Calculated properties

Task: estimate the PBEsol result for monoclinic BaH₃ISr [C2/m, No. 12] (on the lattice of BaSrH3Br) (remark: without LO-TO splitting).
Answer: highest phonon wavenumber at q = 0 (without LO–TO splitting) 1004 cm⁻¹

Task: estimate the r2SCAN result for NaLiCdTiO4 [I-4] (+3% biaxial strain in the (001) plane, other dimensions held) (remark: without LO-TO splitting).
Answer: highest phonon wavenumber at q = 0 (without LO–TO splitting) 718 cm⁻¹

Task: estimate the MACE-MPA-0 (machine-learned potential) result for tetragonal Ni₂PbPt [I4̄m2, No. 119] (remark: without LO-TO splitting).
Answer: highest phonon wavenumber at q = 0 (without LO–TO splitting) 153 cm⁻¹

Task: estimate the r²SCAN+D3(BJ) result for orthorhombic Nb₂SSeTi₂ [Imma, No. 74] (+2.25% shear strain between [010] and [001]) (remark: without LO-TO splitting).
Answer: highest phonon wavenumber at q = 0 (without LO–TO splitting) 334 cm⁻¹

Task: estimate the r2SCAN result for hexagonal AlBCr₂ [P6₃/mmc, No. 194] (+1.6% uniaxial strain along [11-20], other dimensions held) (remark: without LO-TO splitting).
Answer: highest phonon wavenumber at q = 0 (without LO–TO splitting) 715 cm⁻¹

Task: estimate the PBEsol result for TaRh2Cu [Pmmm] (remark: without LO-TO splitting).
Answer: highest phonon wavenumber at q = 0 (without LO–TO splitting) 234 cm⁻¹

Task: estimate the r2SCAN result for Fr2SnCl4 [I4/mmm] (remark: without LO-TO splitting).
Answer: highest phonon wavenumber at q = 0 (without LO–TO splitting) 184 cm⁻¹

Task: estimate the PBEsol result for rhombohedral Al₂Bi₃GaH₃Rb₃ [R3, No. 146] (+3% uniaxial strain along [1-100]) (remark: without LO-TO splitting).
Answer: highest phonon wavenumber at q = 0 (without LO–TO splitting) 1552 cm⁻¹

Q: What does PBEsol give for tetragonal CRh₂RuY [P4/mmm, No. 123] (remark: without LO-TO splitting)?
A: The highest phonon wavenumber at q = 0 (without LO–TO splitting) is 425 cm⁻¹.

Task: estimate the PBEsol result for cubic GaO₄V [F4̄3m, No. 216] (remark: without LO-TO splitting).
Answer: highest phonon wavenumber at q = 0 (without LO–TO splitting) 1022 cm⁻¹

Task: estimate the r2SCAN result for orthorhombic Al₃GaW₄Zr₄ [Amm2, No. 38] (remark: without LO-TO splitting).
Answer: highest phonon wavenumber at q = 0 (without LO–TO splitting) 367 cm⁻¹

Task: estimate the r2SCAN result for orthorhombic Cu₂K₂SSe [Amm2, No. 38] (remark: without LO-TO splitting).
Answer: highest phonon wavenumber at q = 0 (without LO–TO splitting) 409 cm⁻¹

Task: estimate the HSE06 result for tetragonal Ge₃Nb₂ [I4/mmm, No. 139] (remark: without LO-TO splitting).
Answer: highest phonon wavenumber at q = 0 (without LO–TO splitting) 226 cm⁻¹

Q: What does HSE06 give for cubic MgO₂ (-4.5% biaxial strain in the (001) plane) (remark: without LO-TO splitting)?
A: The highest phonon wavenumber at q = 0 (without LO–TO splitting) is 1013 cm⁻¹.

Task: estimate the PBEsol result for orthorhombic AsGa₃InSb₃ [Pmm2, No. 25] (remark: without LO-TO splitting).
Answer: highest phonon wavenumber at q = 0 (without LO–TO splitting) 235 cm⁻¹

Task: estimate the HSE06 result for D019 Co₃W [P6₃/mmc, No. 194] (-3% biaxial strain in the (0001) plane, other dimensions held) (remark: doubtful; without LO-TO splitting).
Answer: highest phonon wavenumber at q = 0 (without LO–TO splitting) 374 cm⁻¹

Q: What does PET-OMat-S (machine-learned potential) give for TiNbFe [Imma] (remark: without LO-TO splitting)?
A: The highest phonon wavenumber at q = 0 (without LO–TO splitting) is 355 cm⁻¹.

Task: estimate the PET-OMAD-S (machine-learned potential) result for tetragonal AgCu₅Pt₂ [I4/mmm, No. 139] (remark: without LO-TO splitting).
Answer: highest phonon wavenumber at q = 0 (without LO–TO splitting) 254 cm⁻¹

Task: estimate the LDA result for monoclinic MgO₃Si [P2₁/m, No. 11] (remark: without LO-TO splitting).
Answer: highest phonon wavenumber at q = 0 (without LO–TO splitting) 1035 cm⁻¹
Experimentally, MgO3Si (R-3) has a highest zone-centre phonon of 802 cm⁻¹ (powder, 293 K, Raman spectroscopy).

Task: estimate the PBEsol result for rhombohedral Na₂O₈PbSe₂ [R3̄m, No. 166] (remark: without LO-TO splitting).
Answer: highest phonon wavenumber at q = 0 (without LO–TO splitting) 860 cm⁻¹

Task: estimate the PBEsol result for cubic IrMoTaV [F4̄3m, No. 216] (remark: without LO-TO splitting).
Answer: highest phonon wavenumber at q = 0 (without LO–TO splitting) 225 cm⁻¹

Task: estimate the r2SCAN result for monoclinic CTi₂Zr [C2/m, No. 12] (remark: without LO-TO splitting).
Answer: highest phonon wavenumber at q = 0 (without LO–TO splitting) 636 cm⁻¹

Q: What does PBEsol give for tetragonal AuHfPt₂ [P4/mmm, No. 123] (remark: without LO-TO splitting)?
A: The highest phonon wavenumber at q = 0 (without LO–TO splitting) is 152 cm⁻¹.

Q: What does SevenNet-l3i5 (machine-learned potential) give for rhombohedral GeSc₂Se [R3̄m, No. 166] (+1.12% shear strain between [0001] and [1-100]) (remark: without LO-TO splitting)?
A: The highest phonon wavenumber at q = 0 (without LO–TO splitting) is 187 cm⁻¹.